DFT-HSE06 predicts that LaBiWO₆ (space group #7) has a calculated E_g (direct) of 3.50 eV.
DFT-HSE06 gives thorium oxysulfide (ThOS) (space group #166) a calculated E_g (direct) of 4.09 eV. When ThOS (P4/nmm) is measured, the band gap is 2.22 eV (single crystal, single-crystal optical absorption).